According to HSE06, Ti3RePd2 (P4/mmm, no. 123) has a volume of 15.5 Å3/atom.
At the r2SCAN+D3(BJ)-ATM level, Rb4OBrI (I4mm, no. 107) shows a volume of 37.6 Å3/atom.
At the PBEsol level, CrCu3Se4 (P-43m, no. 215) shows a volume of 21.0 Å3/atom.
According to r2SCAN, Ga7P5As2 (R3m, no. 160) has a volume of 20.9 Å3/atom.
At the LDA level, ordered Hg0.25Zn0.75S0.75Se0.25 (R3m, no. 160) shows a volume of 21.1 Å3/atom.
According to r2SCAN+D3(BJ), CTe2 (Pa-3, no. 205) has a volume of 36.1 Å3/atom.
According to PBEsol, hafnon (HfSiO4) (-3% biaxial strain parallel to (001)) has a volume of 10.4 Å3/atom. In experiments on unstrained HfSiO4 (I41/amd), the volume is 10.73 Å³/atom (diffraction).
At the PBEsol level, Sc3GaAl2N6 (P3m1) shows a volume of 12.4 Å3/atom.
At the AM05 level, ZrTaNb (I4mm, no. 107) shows a volume of 19.1 Å3/atom.
According to PBEsol, GaB2NAs2 (P3m1, no. 156) has a volume of 13.1 Å3/atom.
According to MACE-MPA-0+D3(BJ) (machine-learned potential), ScSeF (C2/m, no. 12) (+0.75% biaxial strain parallel to (001)) has a volume of 18.0 Å3/atom.
According to LDA, monoclinic Ga2O3 has a volume of 10.2 Å3/atom. Measurements on Ga2O3 (C2/m) find a volume of 10.44 Å³/atom (273 K, diffraction).